In experiments on ZnP2 (P21/c), the hole mass is 4.27 m_e (along a, exciton reflectivity and transmission spectra). zinc diphosphide (ZnP₂) (Pna2₁, #33) was studied in DFT-PBEsol, where its directionally averaged hole effective mass (harmonic mean) equals 0.385 mₑ.
An atomically thin sheet of titanium trisulfide (TiS₃) (Cmcm, #63) (2 layers) was studied in rVV10 (remark: doubtful: the gap is so narrow that the bands may be inverted), where its directionally averaged hole effective mass (harmonic mean) equals 0.510 mₑ.